{"formula": "Pd7Al", "sg": "Fm-3m, no. 225", "xc": "DFT-PBE", "cell volume per atom [Å³/atom]": 15}
{"formula": "LiAlO2", "sg": "C2/m, no. 12", "xc": "DFT-r2SCAN", "cell volume per atom [Å³/atom]": 8, "observed": "LiAlO2 (P41212): volume = 10.43 Å³/atom (345 K, diffraction)"}
{"formula": "MgAuGa", "sg": "P6_3/mmc, no. 194", "xc": "DFT-PBE", "cell volume per atom [Å³/atom]": 18, "observed": "MgAuGa (P-62m): volume = 17.62 Å³/atom (296 K, diffraction)"}
{"formula": "RbAu3P6", "sg": "P2/m, no. 10", "xc": "DFT-r2SCAN", "cell volume per atom [Å³/atom]": 24}
{"formula": "LaBiOS2", "sg": "C2/m, no. 12", "case": "spin-restricted", "xc": "DFT-PBE", "cell volume per atom [Å³/atom]": 24}
{"formula": "Cr2S3", "sg": "Pbcn, no. 60", "xc": "DFT-PBE", "cell volume per atom [Å³/atom]": 17}
{"formula": "MgIrZn", "sg": "Pnma, no. 62", "xc": "DFT-r2SCAN", "cell volume per atom [Å³/atom]": 15}
{"formula": "Sc2Cr3O12", "sg": "R32, no. 155", "xc": "r2SCAN+U", "cell volume per atom [Å³/atom]": 17}
{"formula": "GdAcIr3Ga", "sg": "R3m", "xc": "DFT-r2SCAN", "cell volume per atom [Å³/atom]": 19}
{"formula": "KTl2AlF6", "sg": "Fm-3m, no. 225", "xc": "DFT-HSE06", "cell volume per atom [Å³/atom]": 17}
{"formula": "Fe2MnSb", "sg": "Cmcm, no. 63", "xc": "DFT-r2SCAN", "cell volume per atom [Å³/atom]": 15}
{"formula": "Cs2FeCl5", "sg": "P4/mmm, no. 123", "xc": "r2SCAN+U+rVV10", "cell volume per atom [Å³/atom]": 32}